Computed values

Mg6S3SeTe2 (space group Pmm2); MACE-MPA-0 (machine-learned potential); shear modulus (Hill average): 17.10 GPa; Young's modulus (Hill average): 45.74 GPa; Poisson's ratio (Hill average): 0.337; longitudinal speed of sound in a polycrystal: 4.900 km/s; transverse speed of sound in a polycrystal: 2.428 km/s; elastic Debye temperature: 268.9 K
Fe (space group I4/mmm), +0.8% uniaxial strain along [100]; MEAM (force field); volume: 12 Å³/atom; vs expt.: unstrained Fe (Im-3m): volume 11.78 Å³/atom (diffraction)
ZrMoO5 (space group Pm); PBEsol; volume: 14 Å³/atom
Nb2MoN3 (space group P-6m2); PBE; density of states within about 0.4 eV of the Fermi level: 0.374 states/eV per atom
L12 Cu3Al (space group Pm-3m); EAM (force field); volume: 12 Å³/atom
ordered AlP0.25As0.75 (space group R3m); mBJ; hole mass (harmonic mean over directions): 0.350 m_e
Hg4S2SeTe (space group P3m1); PBEsol; volume: 29 Å³/atom
Ag2GeO3 (space group Pmmn); PBEsol; lowest optical phonon at the zone centre (negative if imaginary): 37.31 cm⁻¹
Li2MgNiF7 (space group Imma); r2SCAN; net moment: 0.0 μB/atom
Zn4Se3O (space group P-43m); PBE+D4; calculated band gap: 0.3 eV
CuO (space group Fm-3m); LDA; density of states within about 0.4 eV of the Fermi level: 0.682 states/eV per atom
zinc-blende AlN, +1.5% uniaxial strain along [111]; PBE+D4; calculated smallest direct gap: 4.047 eV; vs expt.: AlN (F-43m): smallest direct gap 5.93 eV (film, spectroscopic ellipsometry)
SnGe5 (space group I-4m2); r2SCAN; volume: 25 Å³/atom
ordered CdS0.5Se0.5 (space group P3m1); SevenNet-0 (machine-learned potential); bulk modulus: 47 GPa
YRe2SiC (space group Cmcm); PBEsol; volume: 15 Å³/atom
gamma-Sn3N4; PBEsol; calculated band gap: 0.5 eV; vs expt.: band gap 1.6 eV (powder, soft X-ray absorption and emission spectroscopy)
ordered Ge0.125Si0.875 (space group R3), -4.5% biaxial strain in the (0001) plane; PBEsol; density of states within about 0.2 eV of the Fermi level: 0.177 states/eV per atom; energy relative to the unstrained cell: 44.87 meV/atom; mean in-plane stress, positive in tension: -8.846 GPa
LiPdGa2 (space group Fm-3m); PBE; volume: 15 Å³/atom; vs expt.: volume 13.87 Å³/atom (diffraction)
ordered Sn0.1Si0.4Ge0.5 (space group I-4), +1% uniaxial strain along [001]; HSE06@PBE; calculated smallest direct gap: 1.674 eV
cubic SrTiO3 (space group Pm-3m), +1% biaxial strain in the (110) plane; PBE0; calculated smallest direct gap: 4.255 eV; vs expt.: unstrained SrTiO3 (cubic perovskite, Pm-3m): smallest direct gap 3.77 eV (single crystal, 300 K, spectroscopic ellipsometry)
RuCoNiSi6 (space group Imm2), +0.5% biaxial strain in the (001) plane; PET-OMat-S (machine-learned potential); volume: 14 Å³/atom
BaPbZr2O6 (space group Amm2); r2SCAN (remark: doubtful); shortest distance from Pb to its first shell of neighbours: 2.357 Å; longest distance from Pb to its first shell of neighbours: 2.357 Å
Ta2O5 (space group Pmmn), -1.5% uniaxial strain along [001]; PBE; hole mass (harmonic mean over directions): 1.971 m_e
Na2BiNbO6 (space group R-3), at 2 GPa; PBE; hole mass (harmonic mean over directions): 3.812 m_e
CuMg (space group Pm-3m); EAM (force field); volume: 17 Å³/atom
ScSbSe2Te (space group R3m); PET-OMAD-S+D3(BJ) (machine-learned potential); bulk modulus: 52 GPa
Sc2YInN4 (space group Pmm2); PBEsol; lowest optical phonon at the zone centre (negative if imaginary): 103.2 cm⁻¹
CSi3 (space group P3m1), +1% uniaxial strain along [0001], other dimensions held; GFN1-xTB (tight binding); lowest optical phonon at the zone centre (negative if imaginary): 131.5 cm⁻¹
TaNbN2 (space group Cm), +2.4% uniaxial strain along [001]; LDA; lattice constant a: 10.32 Å; lattice constant b: 5.732 Å; lattice constant c: 5.289 Å; density: 11.19 g/cm³; mean distance to the nearest neighbour: 2.077 Å; shortest distance from Nb to its first shell of neighbours: 2.038 Å
Sc2GeSiO7 (space group Cm); SevenNet-l3i5 (machine-learned potential); volume: 12 Å³/atom
LuYAl2O6 (space group R32); SCAN; mean electron mass: 1.13 m_e
La2Mn2Ni (space group Cmce); PBE; net moment: 1.1 μB/atom